First-principles data

Q: What does GGA-PBEsol give for Ca2 O6 Sn1 Zr1 (space group Fm-3m) (remark: without LO-TO splitting)?
A: The highest-frequency Γ mode without LO–TO splitting is 868 cm^-1.

Q: What does PET-MAD-S 1.6 (machine-learned potential) give for Sn1 Te3 Zn2 (space group I4/mmm) (remark: without LO-TO splitting)?
A: The highest-frequency Γ mode without LO–TO splitting is 134 cm^-1.

Q: What does SevenNet-l3i5 (machine-learned potential) give for InBSeF4 (space group F-43m) (remark: without LO-TO splitting)?
A: The highest-frequency Γ mode without LO–TO splitting is 984 cm^-1.

Q: What does SevenNet-0 (machine-learned potential) give for Zn3 Zr1 (space group Pm-3m) (remark: without LO-TO splitting)?
A: The highest-frequency Γ mode without LO–TO splitting is 190 cm^-1.

Task: estimate the PET-OMat-S (machine-learned potential) result for Au1 Fe3 (space group Pm-3m) (remark: without LO-TO splitting).
Answer: highest-frequency Γ mode without LO–TO splitting 249 cm^-1

Q: What does PET-OMat-S (machine-learned potential) give for S1 Te2 Zr3 (space group R32) (biaxial ε∥ = -0.8%, (0001) plane) (remark: without LO-TO splitting)?
A: The highest-frequency Γ mode without LO–TO splitting is 245 cm^-1.

Task: estimate the MACE-MPA-0 (machine-learned potential) result for Ba1 C1 O3 (space group R3m) (remark: without LO-TO splitting).
Answer: highest-frequency Γ mode without LO–TO splitting 1378 cm^-1
Measurements on Ba1 C1 O3 (Pnma) find a highest zone-centre phonon of 1520 cm⁻¹ (unpolarised Raman).

Task: estimate the PET-OMAD-S (machine-learned potential) result for Ga2AlAs3 (space group Imm2) (+1% uniaxial strain along [010]) (remark: without LO-TO splitting).
Answer: highest-frequency Γ mode without LO–TO splitting 344 cm^-1